Computed values

ordered In0.5Ga0.5Se0.5Te0.5, ultrathin sheet by DFT-PBEsol → cell length a 4.026 Å, average nearest-neighbor distance 2.629 Å, distance between the outermost atomic planes 5.159 Å
nickeline (AsNi), biaxial ε_∥ = +1%, (10-10) plane by DFT-PBEsol (remark: without LO-TO splitting) → top zone-centre optical mode 284 cm^-1
orthorhombic KNbO3, uniaxial strain ε = +2% along [100] by DFT-PBE → volume per atom 13.5 Å³/atom [experiment: unstrained KNbO3 (Amm2): volume = 12.94 Å³/atom (diffraction)]
GeSiO4 [Cmmm], +2.25% shear strain between [001] and [100] by rigid-ion Morse (force field) → lowest optical phonon frequency at Γ (imaginary shown as negative) 188.3 cm^-1